DFT results

[GLLB-SC] 6H-CSi in P6_3mc: calculated energy gap = 3.4 eV; vs measured: band gap = 3.0 eV (6H, UV-Vis-NIR transmission)
[rSCAN] Sb2SnTe4, nanosheet, strained -1% along both in-plane axes: IP = 4.8 eV
[LDA] FeMo2 in P-3m1, P-3m1 order with 67% unlike pairs (remark: doubtful: it includes the strain energy of another functional's geometry): formation energy = 0.1 eV/atom
[MACE-MPA-0 (machine-learned potential)] CsOs2O6 in Fd-3m: formation energy = -1.4 eV/atom
[RPBE] CoCu2 in Fm-3m: calculated energy gap = 0.0 eV
[PBE] Al3AsGa3N5 in Cm, +1% (010) biaxial strain: DOS near E_F (about ±0.4 eV) = 0.054 states/eV per atom, E_strain = 1.717 meV/atom, mean in-plane normal stress in the tension-positive convention = 2.146 GPa
[r2SCAN] Al3B5N8 in Cm, -2% uniaxial strain along [100]: hole effective mass (harmonic mean over directions) = 0.734 mₑ, E_strain = 5.403 meV/atom, uniaxial normal stress (compression negative) = -11.11 GPa
[r²SCAN+rVV10] 1T-S2Ta, uniaxial [1-100] strain of +1% (remark: without LO-TO splitting): top zone-centre optical mode = 379 cm^-1; vs measured: unstrained S2Ta (2H, P63/mmc): highest zone-centre phonon = 400 cm⁻¹ (Raman spectroscopy)
[PBE] MoNTi in I4_1md, +0.8% (001) biaxial strain: DOS near E_F (about ±0.2 eV) = 0.843 states/eV per atom, E_strain = 1.876 meV/atom, mean in-plane normal stress in the tension-positive convention = 3.307 GPa
[PBEsol] FeGe2Mn5 in Amm2, under +4.5% shear between [100] and [010]: magnetic moment per atom = 1.1 μ_B/atom
[MEAM (force field)] MnFe2Ni9 in P-3m1, +0.75% uniaxial strain along [1-100]: E_strain = 0.433 meV/atom, uniaxial normal stress (compression negative) = 1.637 GPa
[PET-MAD-S 1.6 (machine-learned potential)] CaF2-type NiSi2: wavenumber of the lowest-lying optical phonon at the Brillouin zone centre (negative if imaginary) = 325.0 cm^-1
[PBE] C2PbSi in P-4m2: crystal density = 7.639 g/cm^3, mean nearest-neighbor separation = 2.025 angstrom, cell parameter a = 3.387 angstrom, c = 4.915 angstrom, average distance from the Pb site to its 4 nearest neighbors = 2.261 angstrom
[PBE] Al2Ga3InN6 in P-4m2, +3% (001) biaxial strain: cell volume per atom = 12 A^3/atom
[LDA] ordered ZrSe0.5Te1.5 in P3m1, uniaxial [1-100] strain of -2.4%: calculated energy gap = 0.0 eV
[PET-MAD-S 1.6 (machine-learned potential)] Cd7Si in P4/mmm, uniaxial [001] strain of +1%: cell volume per atom = 21 A^3/atom
[PBEsol] MgS in F-43m: bulk modulus B_0 = 58 GPa; vs measured: MgS (Fm-3m): bulk modulus = 78.9 GPa (powder, high-pressure equation of state)
[MACE-MPA-0 (machine-learned potential)] Hf2NbSi4Zr in Pmmm: formation energy = -0.4 eV/atom
[PBEsol] Si, nanosheet: work function = 4.6 eV
[PBE+D3(BJ)] TaSe2 in R-3m: crystal density = 8.731 g/cm^3, mean nearest-neighbor separation = 2.596 angstrom, cell parameter a = 3.432 angstrom, c = 18.96 angstrom, average distance from the Se site to its 3 nearest neighbors = 2.596 angstrom; vs measured: density = 8.593 g/cm³ (CdCl2 type, powder, X-ray density), a = 3.428, c = 19.1 Å (3R, phase reported at Ta excess x 0.03-0.25)
[rev-vdW-DF2] Ge3SSe3Sn in Pm: formation energy = -0.3 eV/atom
[PBE] KAlHf2S5O in Amm2: hole effective mass (harmonic mean over directions) = 0.879 mₑ
[PBE] Li3PS2Se2 in P-421m, Cmm2 order with 29% unlike pairs: Hill-averaged shear modulus G_H = 3.45 GPa, polycrystalline Young's modulus (Hill) = 9.87 GPa, largest normal-mode wavenumber at the simulation cell's Brillouin-zone center = 522.4 cm^-1, Hill-averaged Poisson ratio = 0.429
[PBEsol] NaCl-type BrRb, +2% (001) biaxial strain: effective mass of electrons = 0.37 mₑ
[PBEsol] GeHfSiV in Pmm2, (001) biaxial strain, ε_∥ = +3.6%, ε_⊥ = 0: calculated energy gap = 0.0 eV
[PBE+D3(BJ)] CrF2 in P21/c, +2.4% biaxial strain in the (100) plane, other dimensions held: wavenumber of the lowest-lying optical phonon at the Brillouin zone centre (negative if imaginary) = 67.63 cm^-1
[PBE] Au3O2Tl in P-3m1: formation energy = -0.1 eV/atom
[PBEsol+D3] Cd5ZnO6 in P-3m1: cell volume per atom = 12 A^3/atom
[PBE] ordered Si0.5Ge0.5 in R-3m, ε = +2% along [11-20], all other strain components zero: mean nearest-neighbor separation = 2.404 angstrom, smallest first-neighbour distance of germanium = 2.438 angstrom, longest Ge bond length in the first coordination shell = 2.504 angstrom
[PBE] Cu2InO4Sc in P-3m1: wavenumber of the lowest-lying optical phonon at the Brillouin zone centre (negative if imaginary) = 45.04 cm^-1
[MACE-MPA-0 (machine-learned potential)] MnFePdNi5 in P4/mmm: Hill-averaged shear modulus G_H = 93.17 GPa, polycrystalline Young's modulus (Hill) = 238.6 GPa, elastic stiffness constant C11 = 260.4 GPa, elastic stiffness constant C12 = 136.3 GPa, elastic stiffness constant C13 = 141.1 GPa, elastic stiffness constant C33 = 271.0 GPa
[r2SCAN] Mg2TiSiO6 in Cm: crystal density = 3.392 g/cm^3, mean nearest-neighbor separation = 1.775 angstrom, unit-cell parameter b = 3.004 angstrom, c = 5.698 angstrom, conventional-cell β = 100.8 °, average distance from the Ti site to its 4 nearest neighbors = 1.807 angstrom